At the PBE level, Al4P2AsSb (Cm) shows a minimum optical phonon frequency ω$_{min}$ at the Γ point (imaginary modes negative) of 64.27 cm^-1.
According to PET-OMat-S (machine-learned potential), FeCrBAs (Pmn2$_{1}$, #31) (remark: without LO-TO splitting) has a highest phonon wavenumber at q = 0 (without LO–TO splitting) of 645 cm^-1.
According to PBEsol, GeTiO4 (P-6m2) has an atomic volume of 22.6 Å^3/atom.
At the LDA level, Mn5Si3-type Zr$_{5}$Si$_{3}$ (P6$_{3}$/mcm, #193) shows an atomic volume of 18.5 Å^3/atom. When it is measured, the volume is 18.71 Å³/atom (diffraction).
At the rev-vdW-DF2 level, PbCdSbCl (P3m1, #156) shows an atomic volume of 30.8 Å^3/atom.
According to PBEsol, AlNiY$_{2}$O$_{6}$ (R$\bar{3}$, #148) (+2% biaxial strain in the (0001) plane) has an atomic volume of 10.4 Å^3/atom.
According to PBE, Ga$_{3}$InPAs$_{3}$ (Pmm2, #25) (-1.5% uniaxial strain along [010]) (remark: doubtful: the gap is so narrow that the bands may be crossed or inverted) has a computed minimum vertical band gap of 0.141 eV.
At the GFN1-xTB (tight binding) level, face-centered cubic platinum (at 4.5 GPa) shows an atomic volume of 16.9 Å^3/atom. Experiment gives Pt (Fm-3m) at ambient pressure a volume of 15.09 Å³/atom (diffraction).
According to PBEsol, VLiK$_{2}$S$_{4}$ (Fddd, #70) has a unit-cell parameter a of 5.763 Å, a cell length b of 12.59 Å, a cell length c of 21.95 Å, a ρ of 2.204 g/cm3, a mean nearest-neighbour distance of 2.452 Å and a min. V–1NN distance of 2.148 Å.
At the PBEsol level, NiTi$_{3}$Si$_{4}$ (Pm, #6) (+2% biaxial strain in the (001) plane) shows an electronic DOS in a window of about ±0.2 eV centered on the Fermi energy of 0.497 states/eV per atom, a total energy per atom referenced to zero strain of 4.164 meV/atom and a mean in-plane stress σ$_{∥}$ (positive = tensile) of 2.478 GPa.
According to LDA, a 2D slab of W$_{2}$S$_{3}$Se (+2% uniaxial strain along a shortest lattice vector) (remark: doubtful) has a VBM depth below vacuum of 5.45 eV.
At the r2SCAN level, SnCd$_{2}$Se$_{2}$Te (P3m1, #156) (remark: doubtful: it includes the strain energy of another functional's geometry) shows a formation enthalpy of -0.48 eV per atom.
According to LDA, germanium oxide (GeO$_{2}$) (Ima2, #46) (remark: doubtful) has a hole conductivity effective mass (directional harmonic mean) of 4.573 mₑ.
At the PBE level, Ga5P3As2 (R3m) shows a minimum optical phonon frequency ω$_{min}$ at the Γ point (imaginary modes negative) of 49.81 cm^-1.
At the PBE level, rock-salt magnesia (+1.2% biaxial strain in the (111) plane) shows a computed minimum vertical band gap of 4.225 eV. Experiment gives unstrained MgO (Fm-3m) a band gap of 7.7 eV (direct, optical).
According to optB88-vdW, PtSnS$_{4}$ (C2/m, #12) (+1.5% biaxial strain in the (001) plane) has a computed energy band gap of 0.60 eV.
According to r2SCAN, tin(IV) selenide (SnSe$_{2}$) (I$\bar{4}$2d, #122) has a computed energy band gap of 1.66 eV. Measurements on SnSe2 (P-3m1) find a band gap of 1.02 eV.
At the LDA level, ZnHgTe$_{2}$ (P$\bar{4}$m2, #115) shows an atomic volume of 29.8 Å^3/atom.
According to GFN1-xTB (tight binding), TiO2 (Pnma) (+3% biaxial strain in the (001) plane) (remark: doubtful: it relaxed to a cell whose proportions differ from the given one's by over 8%) has a hole conductivity effective mass (directional harmonic mean) of 1.060 mₑ, a total energy per atom referenced to zero strain of 4.363 meV/atom and a mean in-plane stress σ$_{∥}$ (positive = tensile) of 1.630 GPa. Measurements on unstrained TiO2 (anatase, I41/amd) find a hole mass of 0.8 m_e.
At the GFN1-xTB (tight binding) level, CuPt-ordered GaInP$_{2}$ (R3m, #160) (at 0.5 GPa) shows an atomic volume of 23.9 Å^3/atom.
According to PET-OMat-S (machine-learned potential), Hf2Zr2NbN5 (I4/mmm) has a formation enthalpy of -1.65 eV per atom.
According to PBE+D4, Ga$_{2}$SeS (P3m1, #156) (P3m1 order with 0% unlike pairs) (remark: doubtful: it includes the strain energy of another functional's geometry) has an energy measured from that of the P$\bar{6}$m2 ordering with an unlike-pair fraction of 33% of 0.614 meV/atom.
According to LDA, 4H-copper has a minimum optical phonon frequency ω$_{min}$ at the Γ point (imaginary modes negative) of 85.60 cm^-1.
According to PBEsol, Cs2LiInCl6 (P4/mmm) has a formation enthalpy of -1.65 eV per atom.